1. AlGa$_{2}$N$_{3}$ [I-4m2]: DD-RSH-CAM calculated electronic band gap 4.3 eV [lab value: AlGa2N3 (alloy, P63mc): band gap = 4.09 eV (film, photoluminescence peak)]